Compound	Space group	System	Functional	Remark	Result	measured
monoclinic Sr2AgScO4	P2_1/c, monoclinic	-	r2SCAN	-	volume 17 A^3/atom	-
II-Ni4Nb2O9	-	-	PBEsol	-	magnetization M 0.0 Bohr magnetons per atom	-
rhombohedral Ba2CuO2Cl	R-3m, rhombohedral	-	r2SCAN	-	volume 25 A^3/atom	volume = 24.99 Å³/atom (diffraction)
monoclinic Ti12Ge6Si6B	Pm, monoclinic	no spin	r2SCAN	-	volume 15 A^3/atom	-
monoclinic Ca2NdNbO6	Pc, monoclinic	-	r2SCAN	4f moments left out	magnetization M 0.0 Bohr magnetons per atom	-
monoclinic CuIn2Se3I	Cm, monoclinic	-	HSE06	-	calculated electronic band gap 1.2 eV	-
LiYS2	R-3m	-	HSE06	-	calculated electronic band gap 2.8 eV	-
trigonal MoSi35C36	P3m1, trigonal	-	r2SCAN	-	ρ_calc 3.34 g/cm³; formation energy with respect to competing phases 53 meV/atom; E_coh per atom 6.40 eV/atom	-
triclinic AgBi3Ta12O36	P1, triclinic	-	HSE06	-	calculated electronic band gap 1.0 eV	-
orthorhombic Pb5Zr2Ti3O15	Pmm2, orthorhombic	-	G0W0 from r²SCAN (with r²SCAN's spin-orbit coupling added)	-	calculated minimum direct band gap (G0W0+SOC) 3.80 eV; calculated difference between the direct and fundamental band gaps (G0W0+SOC) 0.06 eV	-
monoclinic K3SnTe3	P2_1/c, monoclinic	-	HSE06	-	calculated electronic band gap 2.0 eV	-
tetragonal Th3Si2	P4/mbm, tetragonal	-	r2SCAN	-	magnetization M 0.0 Bohr magnetons per atom	-
monoclinic Y4C7	P2_1/c, monoclinic	H at an interstitial site	r2SCAN	-	partial atomic volume of a single added H atom 1.3 Å³; total magnetic moment of the cell with one extra H atom relative to the pristine cell 0.00 μ_B	-
orthorhombic Fe5Pt3	Cmmm, orthorhombic	-	PBEsol	-	calculated electronic band gap 0.0 eV	-
orthorhombic Rb2TiO3	Cmce, orthorhombic	-	r2SCAN	-	magnetization M 0.0 Bohr magnetons per atom	-
trigonal SrMg2As2	P-3m1, trigonal	-	G0W0 from r²SCAN (with r²SCAN's spin-orbit coupling added)	-	calculated minimum direct band gap (G0W0+SOC) 2.67 eV; calculated difference between the direct and fundamental band gaps (G0W0+SOC) 0.30 eV	-
rhombohedral YB	R-3m, rhombohedral	-	r2SCAN	-	magnetization M 0.0 Bohr magnetons per atom	-
monoclinic Ag3TaSe2S2	C2, monoclinic	-	HSE06	-	calculated electronic band gap 1.7 eV	-
double perovskite La2MgTiO6	-	-	r2SCAN	-	static dielectric constant for point-charge screening 31.8	-
hexagonal Hf6ZrTi	P-6m2, hexagonal	(11-21) facet	r2SCAN	-	surface energy per unit area 2.1 J/m²	-
monoclinic CdSnBr4	C2/m, monoclinic	(100) facet	r²SCAN+rVV10	-	IP 6.3 eV	-
TbGeBi	Cmcm	(010) surface	r²SCAN+rVV10	-	WF 3.9 eV	-
orthorhombic Y3Ge4	Cmcm, orthorhombic	(010) facet	r2SCAN	on (010), next to Ge and Y	r2SCAN activation energy for dissociation of adsorbed H2 0.54 eV; H2 dissociation barrier starting from the gas-phase molecule at the r2SCAN level 0.323 eV; H2 dissociated-state energy with the fragments next to each other (r2SCAN meta-GGA) 0.28 eV; H2 dissociation TS energy (r2SCAN) 0.32 eV	-
monoclinic Ca2P2Se6	P2_1/c, monoclinic	face: (1 0 0)	a search for surface states (r²SCAN+rVV10)	-	calculated portion of the bandgap spanned by surface states 0.12 eV; calculated extension of filled surface states into the gap from the valence band edge 0.10 eV; calculated extent of unoccupied surface states into the band gap 0.02 eV	-